* C₂₂H₄F₈O₂ (space group P1̄), under 6 GPa: PET-MAD-S 1.6+D3(BJ) (machine-learned potential) atomic volume 8.7 Å^3/atom [observed: C22H4F8O2 (P-1) at ambient pressure: volume 11.08 Å³/atom (296 K, diffraction)]
* AgPbSeF (space group P4/nmm), -1% (001) biaxial strain: DFT (PBEsol) atomic volume 19.4 Å^3/atom
* Pd₇Cu (space group I4/mmm): vdW-DF3-opt2 atomic volume 14.6 Å^3/atom
* SnGaH5 (space group Immm): SevenNet-l3i5 (machine-learned potential) atomic volume 11.6 Å^3/atom
* BaTeH₆ (space group C2): DFT (r2SCAN) atomic volume 14.4 Å^3/atom
* SrCl₂ (space group P6₃/mmc): HSE06+D3 atomic volume 25.0 Å^3/atom [observed: SrCl2 (Fm-3m): volume 28.30 Å³/atom (diffraction)]
* gamma′-TiCo₃, -0.75% uniaxial deformation along [111]: EAM (force field) atomic volume 12.6 Å^3/atom [observed: unstrained TiCo3 (Pm-3m): volume 11.80 Å³/atom (diffraction)]
* In₃Al₃P₅Sb (space group P3m1): DFT (PBEsol) atomic volume 24.1 Å^3/atom
* Mo₄Ag₃ (space group Fmmm): EAM (force field) (remark: doubtful: it relaxed to a cell whose proportions differ from the given one's by over 8%) atomic volume 16.7 Å^3/atom
* ScNbCoSi₂ (space group C2/m): N12 atomic volume 14.5 Å^3/atom
* Sb2O2Te (space group I4/mmm): SevenNet-0 (machine-learned potential) atomic volume 19.2 Å^3/atom
* WCo₄Rh₄ (space group Cm), -1% (100) biaxial strain: SevenNet-0 (machine-learned potential) atomic volume 12.7 Å^3/atom
* BaNbAs₂ (space group R3̄m): PET-OMAD-S (machine-learned potential) atomic volume 23.8 Å^3/atom
* ordered Si₀.₃₇₅Ge₀.₆₂₅ (space group R3m): GFN1-xTB (tight binding) atomic volume 23.4 Å^3/atom
* RbErS₂ (space group R3̄m), -1% uniaxial deformation along [11̄00]: SevenNet-0 (machine-learned potential) atomic volume 27.1 Å^3/atom [observed: unstrained RbErS2 (R-3m): volume 26.67 Å³/atom (293 K, diffraction)]
* NaBaHgBi (space group F4̄3m), +0.5% (111) biaxial strain: DFT (r2SCAN) atomic volume 33.9 Å^3/atom